Computed values

* hexagonal intermetallic BaFe₂Al₉ (#191): DFT (PBEsol) lattice constant a 7.932 Å, lattice constant c 3.909 Å; vs observed: a = 8.013, c = 3.934 Å (single crystal, 295 K, single-crystal XRD)